Calculated properties

Task: estimate the DFT-LDA result for a neutral Ag vacancy in Ag3Cd [P63/mmc] (24-atom cell) (remark: doubtful).
Answer: DOS near EF (about ±0.4 eV) 0.328 states/eV per atom

Task: estimate the HSE06@PBE result for the cristobalite SiO2 (100) surface [P4_12_12] (4.9 Å thick film).
Answer: calculated band-gap energy 7.73 eV
In the lab, bulk SiO2 (quartz, P3121) shows a band gap of 9.0 eV (approximate).

Q: What does r2SCAN+D3(BJ) give for a two-dimensional crystal of InSbSTe2 [R3m] (2L)?
A: The calculated band-gap energy is 0.00 eV.

Q: What does r²SCAN give for the (010) surface of MnP-type PdSi [Pnma] (3.4 Å film)?
A: The DOS near EF (about ±0.2 eV) is 0.427 states/eV per atom.

Q: What does DFT-LDA give for FePtNi2 [Pmmm]?
A: The B0 is 248 GPa.

Q: What does r²SCAN give for GaInO3 [R3c]?
A: The calculated band-gap energy is 2.39 eV.
Experimentally, GaInO3 (β-Ga2O3 type, C2/m) has a band gap of 3.3 eV (approximate).

Q: What does GGA-PBEsol give for the (010) surface of Ba2LaNbO6 [C2/m] (9.1 Å film)?
A: The average nearest-neighbor distance is 2.149 Å, the distance between the top and bottom atomic planes of the slab is 8.522 Å and the minimum distance between any two atoms is 1.853 Å.

Task: estimate the GGA-PBEsol result for BaPbAlTaO6 [F-43m].
Answer: orientationally averaged effective hole mass (harmonic average) 0.850 m_0, G_VRH 101.6 GPa, Hill-averaged Young's modulus 256.9 GPa, max. Γ phonon freq. (computed cell) 797.1 cm-1, ΔE_mix vs. Fm-3m Ba2AlTaO6 and Fm-3m Pb2AlTaO6 1.633 meV atom⁻¹ and ν_VRH 0.264

Q: What does GGA-PBEsol give for Ta at the Hf position (site 2 of 2) in ordered Hf0.75Zr0.25O2 [Pmm2] (substitution level 1/6)?
A: The M_tot per cell is 0.972 μ_B and the highest spin magnetic moment among all atomic sites is 0.339 μ_B.

Q: What does GGA-PBE give for BaPtSb3 [Fmm2]?
A: The volume per atom is 28.6 Å3/atom.

Q: What does GGA-PBEsol give for TiPdGe [P31m]?
A: The DOS near EF (about ±0.4 eV) is 0.625 states/eV per atom.

Task: estimate the GGA-PBE result for the Ni2AuAg (010) surface [C2/m] (6.9 Å thick film).
Answer: DOS near EF (about ±0.2 eV) 1.134 states/eV per atom, spin polarisation near the Fermi level -64.87 % and highest spin magnetic moment among all atomic sites 0.651 μ_B

Task: estimate the GGA-PBE result for the (11-20) surface of NaBiSSe [R3m] (8.3 Å film).
Answer: average nearest-neighbor distance 2.675 Å, distance between the top and bottom atomic planes of the slab 6.499 Å and minimum distance between any two atoms 2.571 Å

Q: What does r²SCAN give for Ga3Al3As3Sb2P [P31m]?
A: The electron effective mass m* is 0.27 m_0.

Task: estimate the HSE result for Al8AsP3Sb4 [I-4m2].
Answer: calculated band-gap energy 1.29 eV

Task: estimate the GGA-PBEsol result for ordered RuGe0.5Si0.5 [P2_1].
Answer: calculated min. direct gap 0.289 eV
Experiment gives RuGe0.5Si0.5 (alloy, P213) a band gap of 0.2 eV (electrical transport).

Task: estimate the GGA-PBE result for N at the O position (site 4 of 4) in Hf2TiSnO8 [P2] (substitution level 1/32).
Answer: M_tot per cell 1 μ_B and highest spin magnetic moment among all atomic sites 0.604 μ_B

Q: What does rigid-ion Morse (force field) give for the α-PbO2-type GeO2 (010) surface (13.5 Å thick film)?
A: The specific surface energy is 1.72 J/m^2.

Task: estimate the PBE+rVV10L result for Al7InP6As2 [C2].
Answer: calculated band-gap energy 1.53 eV

Task: estimate the r²SCAN result for a neutral Ta vacancy (next to 4 C and 2 N) in TaNbCN [Pmm2] (32 atoms per supercell).
Answer: DOS near EF (about ±0.4 eV) 0.446 states/eV per atom

Task: estimate the GGA-PBEsol result for the AuAg3 (11-20) surface [R-3m] (4.3 Å thick film).
Answer: electron work function 4.64 eV

Q: What does SevenNet-l3i5 (machine-learned potential) give for substitutional F in diamond (C) (substitution level 1/32)?
A: The substitution energy is 2.84 eV.

Q: What does GGA-PBEsol give for PtFeCo3Ni3 [C2/m]?
A: The magnetic moment per atom is 1.24 Bohr magnetons per atom.

Q: What does GGA-PBEsol give for a neutral Y vacancy in YSi2 [P6/mmm] (24-atom supercell, Y-rich conditions)?
A: The defect formation energy is 3.51 eV.